First-principles data

La2CuVS6 (Fm-3m, #225); GGA-PBEsol; electronic density of states near the Fermi level (within about 0.2 eV): 0.555 states/eV per atom; spin polarization near EF: 50.77 %; maximum local spin moment: 0.705 μ_B
Ti2WNiSi4 (Pm, #6), ε_biax = -1% in the (100) plane; GGA-PBEsol; average volume per atom: 13.6 Å3/atom
Sr4GeBr4 (P-43m, #215); GGA-PBEsol; second-order elastic constant C11: 34.92 GPa; second-order elastic constant C12: 19.20 GPa; second-order elastic constant C44: -0.05 GPa
fcc aluminum; LAK; average volume per atom: 15.8 Å3/atom [experimental value: volume 16.41 Å³/atom (diffraction)]
ZrZn2 (Fd-3m, #227), constrained to the ZrFe2 lattice; RPBE; electronic density of states near the Fermi level (within about 0.2 eV): 1.110 states/eV per atom
ordered Cd0.5Mg0.5O (R-3m, #166); PBE+D3(BJ); calculated band gap: 1.38 eV
alpha-magnesium hydride, under an applied pressure of 16 GPa; PBE+D4; hole conductivity effective mass (directional harmonic mean): 0.896 m₀
TaNb3O8 (Cmmm); SevenNet-0 (machine-learned potential); polycrystalline shear modulus in the Voigt-Reuss-Hill approximation: 64.83 GPa; Young's modulus E in the Hill approximation: 176.9 GPa
SnGe2 (P3m1, #156); PBE+SOC; electronic density of states near the Fermi level (within about 0.4 eV): 0.097 states/eV per atom
ordered In0.25Sc0.75N (P-6m2, #187), sheared by +2.25% between the [11-20] and [0001] axes; PBE+D3(BJ)-ATM; electron effective mass m*: 0.26 m₀
Ag5NiSn2 (Pm, #6); rSCAN; electronic density of states near the Fermi level (within about 0.2 eV): 0.359 states/eV per atom
Au5CuSn2 (Pmm2); GGA-PBEsol; average volume per atom: 18.0 Å3/atom
Mn3Co6Ga2Sn (P-3m1, #164), -3.6% [0001] uniaxial strain; GGA-PBEsol; average volume per atom: 11.5 Å3/atom
Cu2OSe (R-3m, #166); SevenNet-l3i5 (machine-learned potential); average volume per atom: 12.9 Å3/atom
sodium hydrogen sulfide (P4/nmm, #129); PBE+D3(BJ); mass density: 1.737 g/cm3; mean nearest-neighbor separation: 1.838 Å; length of lattice vector a: 5.287 Å; unit-cell edge length c: 3.833 Å; minimum distance from Na to any other atom: 2.809 Å [experimental value: NaSH (R-3m): density 1.79 g/cm³ (given as specific gravity)]
ordered Hf0.5Ti0.5O2 (Pmmm, #47), -3.6% [100] uniaxial strain; r2SCANh; calculated smallest direct gap: 3.185 eV
Li4MnCo3O8 (R-3m, #166); r2SCAN meta-GGA (remark: doubtful: the average over energy may be far from the value at the Fermi level itself, and can even change the other way); spin polarization near EF: -37.94 %
Pb5SSe4 (Immm); GGA-PBEsol; average volume per atom: 27.9 Å3/atom
hydrogen (Cmmm, #65), sheared by +1.5% between the [010] and [100] axes; DFT-LDA (remark: doubtful: this method may have relaxed the cell to another structure than the given one); strain energy Es: 2.816 meV per atom; τ_shear: 0.739 GPa
TaNbSe3 (P2_1/m, #11), under an applied pressure of 4 GPa; GGA-PBE; maximum first-shell bond length around selenium: 2.891 Å; dilatation ΔV/V: -4.780 %
ordered Ga2P0.5Sb0.5Bi (I-42m, #121), +4.5% [001] uniaxial strain; PET-MAD-S 1.6 (machine-learned potential); average volume per atom: 28.4 Å3/atom
ordered Hf0.5Ti0.5NbSi2 (Pm, #6); PET-OMat-S (machine-learned potential); average volume per atom: 15.7 Å3/atom
CuIn5Se8 (P-42m), +2% biaxial strain in the (001) plane; HSEsol; calculated smallest direct gap: 1.000 eV [experimental value: CuIn5Se8 (P-42m): band gap 1.32 eV (film)]
SnCSi2O8 (Immm); GGA-PBEsol; ΔHf: -1.56 eV/atom
Sn2CdSeTe2 (P3m1, #156); SevenNet-0 (machine-learned potential) (remark: without LO-TO splitting); top zone-centre optical mode: 157 1/cm
rutile magnesium fluoride, under an applied pressure of 10 GPa; GW (G₀W₀@PBEsol); calculated band gap: 12.07 eV [experimental value: MgF2 (P42/mnm) at ambient pressure: band gap 12.4 eV (reflectance)]
alpha-quartz silica (P3_221, #154), ε_biax = -1% in the (0001) plane; non-SCC DFTB (tight binding); average volume per atom: 12.1 Å3/atom [experimental value: unstrained SiO2 (P3221): volume 12.56 Å³/atom (298 K, diffraction)]
EuSnN2 (P3m1, #156); GGA-PBEsol; magnetization M: 1.68 μB per atom
Mg2CuO3 (Immm, #71), +1.6% [010] uniaxial strain; WC; magnetization M: 0.16 μB per atom
Fe2Pt3Pd3 (P4mm); GGA-PBE; magnetization M: 1.08 μB per atom
Si3C2Ge (P63mc); PET-OMat-S (machine-learned potential); ΔHf: 0.19 eV/atom
Ag3Pd3Sn2 (Pm, #6); GGA-PBEsol; mass density: 10.93 g/cm3; mean nearest-neighbor separation: 2.778 Å; length of lattice vector a: 4.760 Å; unit cell dimension b: 4.651 Å; unit-cell edge length c: 6.043 Å; conventional unit-cell parameter β: 90.25 deg